First-principles data

With PBEsol+DMFT, we obtain for tetragonal MnNi12Ag3 [P4/mmm] a largest lasting magnetic moment of any d shell in the paramagnetic regime of 3.341 Bohr magnetons and a largest instantaneous d-shell magnetic moment of 3.541 Bohr magnetons. Calculations on orthorhombic Sc4CSeS2 [Imma] (Imma order with 62% unlike pairs) with PET-OMAD-S (machine-learned potential) yield a compression modulus of 110 GPa. With DFT (PBEsol), we obtain for tetragonal HfIr6Sn [P4/mmm] a volumetric mass density of 19.86 g/cc, an average distance from each atom to its closest neighbor of 2.767 Å, an a-axis length of 3.932 Å, a length of lattice vector c of 7.845 Å and an Ir-site bond length averaged over the 12 nearest neighbours of 2.778 Å. Calculations on hexagonal Ru9Pt [P-6m2] (at 5 GPa) with DFT (r2SCAN) yield an average DOS within approximately ±0.2 eV of the Fermi level of 0.832 states/eV per atom. Calculations on HfFeRhIn [P-42m] with DFT (r2SCAN) yield a calculated electronic band gap of 0.00 eV. Calculations on rock-salt HgTe [Fm-3m] (at 3 GPa) with DFT (PBEsol) yield a cell volume per atom of 25.9 Å^3/atom. Measurements on HgTe (F-43m) at ambient pressure find a volume of 33.50 Å³/atom (diffraction). Calculations on hexagonal TiPt7 [P-6m2] with DFT (r2SCAN) yield a calculated electronic band gap of 0.00 eV. With hybrid DFT (HSE06), we obtain for Sc4AsTeSe3 [P-1] (P-1 order with 39% unlike pairs) a calculated electronic band gap of 0.00 eV.